DyMn2Ge2 (I4/mmm): theory against experiment

### Lattice constant c
| source | value | notes |
|---|---|---|
| DFT (PBEsol) | 10.59 Å | calculated |
| lab | 10.837 Å | ThCr2Si2 type, powder, X-ray diffraction |
| lab | 10.858 Å | polycrystal, 300 K, powder X-ray diffraction |

### Lattice constant a
| source | value | notes |
|---|---|---|
| DFT (PBEsol) | 3.904 Å | calculated |
| lab | 3.992 Å | polycrystal, 300 K, powder X-ray diffraction |
| lab | 3.98 Å | ThCr2Si2 type, powder, X-ray diffraction |